Computed values

## Ag2ZnI4 in Pmn21, Hg substituting for Zn, 1 in 4
r2SCAN meta-GGA results
substitutional energy: 1.04 eV

## NaZnSO4F in C2/c, neutral Na vacancy, 32-atom cell
r²SCAN+D4 results
total magnetization of the cell: 1 μB
largest atomic spin magnetic moment: 0.058 μB

## Pd7Ag6 (10-11) surface in R-3m, d_slab = 8.8 Å
HSE12s results
work function: 4.48 eV

## PdCu3 in P63/mmc, neutral interstitial N (N_i), 24-site supercell
r2SCAN meta-GGA results
maximum displacement of a host atom from its unrelaxed position: 0.116 angstrom

## MnHgC4N4Se4 in I-4
DFT (PBEsol) results
largest atomic spin magnetic moment: 3.852 μB

## Ga2TeSe in P-6m2, neutral Se vacancy (V_Se), 32-site supercell
r²SCAN+D4 results
remark: doubtful: the cell, or its vacuum, may be too small for this result
calculated widest gap in the density of states around EF: 0.253 eV
calculated E_gap (HOMO-LUMO): 0.253 eV
experiment: GaTe0.5Se0.5 (alloy, monoclinic, C2/m): band gap 1.8 eV (nanostructure, photoluminescence)

## In5Bi2Te in Fmm2, neutral antisite Bi on the Te sublattice (Bi_Te), 32-site supercell
HSE06 hybrid DFT results
D(E) averaged from about 0.4 eV below to about 0.4 eV above EF: 0.380 states/eV per atom

## MgLa2SiO6 in I4/m
DD-RSH-CAM results
calculated E_gap: 5.92 eV

## BaSrPBr in R3m, neutral P vacancy, 28-atom cell
r2SCAN meta-GGA results
remark: doubtful
total magnetization of the cell: 0.059 μB
largest atomic spin magnetic moment: 0.001 μB

## Nb2GaN (11-20) surface in P63/mmc, d_slab = 7.8 Å
DFT (PBEsol) results
calculated E_gap: 0.00 eV

## HfAlC2 in P4/mmm, (110) surface, 6.8 Å film
MGGAC results
D(E) averaged from about 0.2 eV below to about 0.2 eV above EF: 0.612 states/eV per atom

## Ca3Ru4Ge4 in I-43m, neutral antisite Ge on the Ca sublattice (Ge_Ca), 44 atoms per supercell, pure elements as reference
DFT-LDA results
remark: doubtful: it includes the strain energy of another functional's geometry
energy of formation: 2.44 eV